{"formula": "GeBi2Se2Te2", "sg": "R-3m", "xc": "vdW-DF-cx", "remark": "doubtful: the gap is so narrow that the bands may be crossed or inverted", "calculated direct band gap [eV]": 0.026}
{"formula": "AlGa4InN6", "sg": "P3m1", "xc": "GW (G0W0@PBE)", "calculated direct band gap [eV]": 2.021}
{"formula": "h-boron nitride", "case": "+3% axial strain in the [1-100] direction", "xc": "GW (G0W0@PBE)", "calculated direct band gap [eV]": 4.995, "observed": "BN (hexagonal (h-BN), P63/mmc): smallest direct gap 6.4 eV (film, 300 K, photocurrent spectroscopy)"}
{"formula": "Cs2LiLaCl6", "sg": "P4/mmm", "xc": "GGA-PBE", "calculated direct band gap [eV]": 3.466}
{"formula": "ordered CdTe0.25Se0.75", "sg": "P-43m", "case": "lattice fixed to that of Hg4TeSe3", "xc": "HSE", "calculated direct band gap [eV]": 1.400}
{"formula": "ordered MgSn0.5Si0.5N2", "sg": "C2", "xc": "PBE0@PBE", "calculated direct band gap [eV]": 4.034}
{"formula": "Ge2COS", "sg": "Cc", "case": "biaxially strained by +0.75% in the (001) plane", "xc": "PBE0@PBE", "calculated direct band gap [eV]": 3.232}
{"formula": "WSSe", "sg": "R3m", "xc": "PBE0@PBE", "calculated direct band gap [eV]": 3.038, "observed": "WSSe (alloy, P63/mmc): optical gap 1.77 eV (1 layer, micro-photoluminescence peak)"}